At the r2SCAN+rVV10 level, alpha-NiS (space group P63/mmc) shows a volume per atom of 13.9 Å^3/atom. Experimentally, it has a volume of 13.60 Å³/atom (diffraction).
According to HSE06 hybrid DFT, rock-salt LiH (with r2SCAN cell and atomic positions) has a computed lowest direct bandgap of 3.97 eV.
According to PBE+D3, awaruite (FeNi₃) has a compression modulus of 213 GPa.
According to vdW-DF2, alpha-quartz GeO2 (space group P3121) has a unit cell dimension a of 5.096 Å and a unit cell dimension c of 5.838 Å. Measurements on GeO2 (P3121) find a = 4.972, c = 5.648 Å (quartz type).
At the BLYP level, orthorhombic BaTi₄O₉ (space group No. 59) shows an enthalpy of formation of -3.22 eV atom⁻¹.
According to MACE-MPA-0 (a learned potential that was trained on PBE), at its own relaxed structure and not DFT's, A15 Mo₃Ga has an enthalpy of formation of -0.17 eV atom⁻¹. Experiment gives it a formation enthalpy of -66.4 kJ/mol, or -0.172 eV/atom (powder, high-temperature direct synthesis calorimetry).
At the RPBE level, tetragonal ScAu₂ (space group No. 139) shows a volume per atom of 19.3 Å^3/atom.
At the r2SCAN0 level, wurtzite ZnO shows a C33 of 231 GPa, a C44 of 43.3 GPa and a C66 of 45.3 GPa. Experimentally, it has a C33 of 209.5 GPa (hexagonal), a C44 of 44.3 GPa (wurtzite) and a C66 of 40 GPa (single crystal, Brillouin scattering).